DFT results

compound  space group  system  method  remark  result  measured
cesium lutetium telluride CsLuTe2  R-3m  (11-20) face, 8.8 Å thick layer  r2SCAN+SOC  -  ionisation energy 4.34 eV  -
Ti-Ta-Nb-Ru compound TiTaNbRu3  P4mm  (110) face, 8.6 Å thick layer  DFT-HSE06  doubtful  density of states within about 0.2 eV of the Fermi energy 0.646 states/eV per atom  -
rubidium copper vanadium sulfide RbCu2VS4  Ama2  O-on-S substitution (next to 2 Cu and 1 V), 1-in-16 replacement  DFT-HSE06  -  computed largest gap near E_F 2.208 eV; computed energy gap between occupied and unoccupied states 2.208 eV  undoped RbCu2VS4 (Ama2): band gap = 1.45 eV (optical measurement)
SrCa2Ga2  P4/mbm  (101) surface, 7.7 Å film  DFT-PBEsol  -  surface formation energy 0.70 J/m2  -